We ran r2SCAN on PtNa₂O₃ (C2/m) and found that its ΔH_f is -1.33 eV/atom.
When EuRh4As3 (P4/mmm) is calculated with r2SCAN, the highest magnetic moment on any atom is 6.82 μB, the magnetisation μ_0M is 0.58 T, the absolute DOS spin polarization at E_F is 17 % and the energy of the lowest non-ferromagnetic order relative to the ferromagnetic state is 3 meV per magnetic atom.
When Mn₂LiN₂ (P6₃/mmc) is calculated with r2SCAN, the density ρ is 4.63 g cm⁻³, the cohesive energy of the solid is 3.89 eV/atom and the D(E_F) is 0.365 per eV per atom.
When Ga₂TiCs₂As₄ (P4₂/mcm) is calculated with r2SCAN, the density ρ is 4.79 g cm⁻³, the energy relative to the most stable decomposition products is 3 meV atom⁻¹ and the cohesive energy of the solid is 3.27 eV/atom.
When MoIr₂O₆ (P312) is calculated with r2SCAN, the electronic contribution to the dielectric constant from r2SCAN is 17.35.
When ZnAu₃ (Pmmn) is calculated with r2SCAN, the atomic volume is 16.6 A^3/atom. Measurements on ZnAu3 (Cmce) find a volume of 16.26 Å³/atom (diffraction).
We ran HSE06 on NaLi4TaO5 (C2/m) and found that its calculated energy gap is 5.35 eV.
When LiBaNbS4 (I-4) is calculated with r²SCANh, the ΔH_f is -1.63 eV/atom.
When PdTa2S6 (C2/m) is calculated with HSE06, the calculated minimum direct energy gap is 0.72 eV.
When FeCrGe₂ (P2₁) is calculated with r2SCAN, the highest magnetic moment on any atom is 2.33 μB, the magnetisation μ_0M is 0.87 T, the absolute DOS spin polarization at E_F is 68 % and the energy of the lowest non-ferromagnetic order relative to the ferromagnetic state is 12 meV per magnetic atom.
When Cr₂Ni₂O₇ (C2/m) is calculated with r²SCAN+U, the density ρ is 4.39 g cm⁻³.
We ran r²SCAN+rVV10 on yttrium hydroxide (P2₁) and found that its magnetization M is 0.00 μB per atom.
When FeLiF₆ (R-3) is calculated with PBE, the highest magnetic moment on any atom is 2.14 μB, the magnetisation μ_0M is 0.00 T and the energy of the lowest non-ferromagnetic order relative to the ferromagnetic state is -3 meV per magnetic atom.
We ran r2SCAN on TiCr₃Cs₂O₁₂ (R32) and found that its ΔH_f is -2.16 eV/atom.
We ran r²SCAN+U on CoLi₂O₃ (Fddd) and found that its highest magnetic moment on any atom is 0.94 μB, its magnetisation μ_0M is 0.00 T and its energy of the lowest non-ferromagnetic order relative to the ferromagnetic state is -5 meV per magnetic atom.
When tricalcium tungstate (R-3c) is calculated with r²SCAN+U, the magnetization M is 0.00 μB per atom.
We ran PBE on Ti7Rh9 (Pm-3m) and found that its magnetization M is 0.00 μB per atom.
We ran HSE06 on K3OCl (Pm-3m) and found that its calculated minimum direct energy gap is 2.25 eV.
When SrAl2 (I41/amd) is calculated with r2SCAN, the ΔH_f is -0.24 eV/atom.
When yavapaiite (potassium iron(III) sulfate) is calculated with r²SCAN+U, the highest magnetic moment on any atom is 4.04 μB, the magnetisation μ_0M is 0.00 T and the energy of the lowest non-ferromagnetic order relative to the ferromagnetic state is -10.4 meV per magnetic atom.
When CoSr₄O₅ (Pmmm) is calculated with r2SCAN, the density ρ is 5.16 g cm⁻³, the energy relative to the most stable decomposition products is 32 meV atom⁻¹ and the cohesive energy of the solid is 5.20 eV/atom.
We ran r2SCAN on Be₂LaH₇ (Pa-3) and found that its ΔH_f is -0.29 eV/atom.
When rutile-type nickel fluoride is calculated with PBE, the ΔH_f is -1.71 eV/atom. In experiments on it, the formation enthalpy is -157.2 kcal/mol (298 K).
When PH₄F (R3m) is calculated with r²SCAN+D4, the atomic volume is 11.2 A^3/atom.
We ran r2SCAN on trigonal rubidium hexafluorogermanate and found that its atomic volume is 15.7 A^3/atom. As measured, it has a volume of 15.61 Å³/atom (diffraction).
When CuMn₃Li₂P₃ (Pmmn) is calculated with r2SCAN, the density ρ is 4.17 g cm⁻³, the energy relative to the most stable decomposition products is 57 meV atom⁻¹, the cohesive energy of the solid is 3.57 eV/atom and the D(E_F) is 0.06 per eV per atom.
We ran r2SCAN on boron arsenate (C222₁) and found that its ΔH_f is -1.78 eV/atom.
When UO3 (C2/m) is calculated with r2SCAN, the magnetization M is 0.00 μB per atom.
When lead bismuth oxybromide (P4/mmm) is calculated with r²SCAN+rVV10, the density ρ is 8.69 g cm⁻³ and the cohesive energy of the solid is 3.93 eV/atom.
We ran r²SCAN, of the electrons alone on MgB2O4 (Ama2) and found that its refractive index is 1.697 and its birefringence Δn is 0.010. When MgB2O4 (phase not stated) is measured, the refractive index is 1.66 (at 589 nm, greatest principal value).
When cadmium metagermanate ilmenite is calculated with PBE, the ΔH_f is -1.41 eV/atom.
We ran PBE on SnBaAs₂ (I-42d) (no spin) and found that its density ρ is 5.19 g cm⁻³ and its cohesive energy of the solid is 3.33 eV/atom.